With DFT-PBEsol, we obtain for BeHg6Te7 (#146) a volume of 32.3 Å³ per atom.
Calculations on Co2Sn3Pb (#42) with HSE12 yield a volume of 18.1 Å³ per atom.
With DFT-r2SCAN, we obtain for HfTaTi2O8 (#12) (+3% biaxial strain parallel to (001)) a volume of 11.6 Å³ per atom.
Calculations on OsRhPtNi (#47) (+3.6% biaxial strain parallel to (010)) with MACE-MPA-0 (machine-learned potential) yield a volume of 14.3 Å³ per atom.
Calculations on Gd2NiZn3 (#25) with MACE-MPA-0 (machine-learned potential) yield a volume of 20.3 Å³ per atom.
Experimentally, C10H12Br2CuN4O2 (P-1) at ambient pressure has a volume of 10.84 Å³/atom (123 K, diffraction). With HSE06+D3(BJ), we obtain for C10H12Br2CuN4O2 (#2) (external pressure of 2 GPa) a volume of 9.6 Å³ per atom.
Calculations on SrVB4 (#191) with MACE-MPA-0 (machine-learned potential) yield a volume of 10.2 Å³ per atom.
Calculations on CaNi3Si2 (#191) with DFT-r2SCAN yield a volume of 13.8 Å³ per atom.
Calculations on Ca2CoNi3 (#12) (uniaxial [010] strain of +3.6%) with DFT-r2SCAN yield a volume of 15.6 Å³ per atom.
With PET-MAD-S 1.6+D3(BJ) (machine-learned potential), we obtain for Ga8Se5S3 (#156) (+1% biaxial strain parallel to (0001)) a volume of 23.6 Å³ per atom.
With DFT-PBEsol, we obtain for Al6Si5 (R-3c) (at 15 GPa) a volume of 16.5 Å³ per atom.
Experimentally, GeO2 (P42/mnm) has a volume of 9.20 Å³/atom (diffraction). Calculations on rutile GeO2 (P42/mnm) with MACE-MPA-0 (machine-learned potential) yield a volume of 9.7 Å³ per atom.
With r²SCAN+D3(BJ), we obtain for Zr4S2Se5Te (#156) (-0.5% biaxial strain parallel to (0001)) a volume of 25.2 Å³ per atom.
Calculations on Pb2HfSnO6 (Fm-3m) with SevenNet-l3i5 (machine-learned potential) yield a volume of 14.2 Å³ per atom.
With DFT-r2SCAN, we obtain for SrCa3Pt2Pd (#160) (R3m atomic arrangement with 50% mixed pairs) a volume of 25.0 Å³ per atom.
Calculations on Sr3CaHg4O8 (Pm) with SevenNet-l3i5 (machine-learned potential) yield a volume of 16.2 Å³ per atom.
With HISS, we obtain for Sr2Pd3CuBi4 (P-4m2) a volume of 25.2 Å³ per atom.
With SCAN, we obtain for B20 PtAl (P213) a volume of 14.1 Å³ per atom.
In experiments on unstrained W18O49 (P2/m), the volume is 13.13 Å³/atom (diffraction). Calculations on W18O49 (P2/m) (-0.75% biaxial strain in the (001) plane) with DFT-r2SCAN yield a volume of 13.0 Å³ per atom.
With DFT-r2SCAN, we obtain for β-Al2TiO5 (#63) (uniaxial [001] strain of +2%) a volume of 10.3 Å³ per atom.
As measured, unstrained Ti3Sb (Pm-3n) has a volume of 17.76 Å³/atom (diffraction). With PET-OMat-S (machine-learned potential), we obtain for Ti3Sb (#223) (-1.6% biaxial strain parallel to (001)) a volume of 17.4 Å³ per atom.
Calculations on Mg2PAs3 (Cmc21) with GAM yield a volume of 25.3 Å³ per atom.
With SevenNet-0 (machine-learned potential), we obtain for ZrRh6Al (#123) a volume of 14.9 Å³ per atom.
Calculations on Sn2STe (#38) with rev-vdW-DF2 yield a volume of 28.1 Å³ per atom.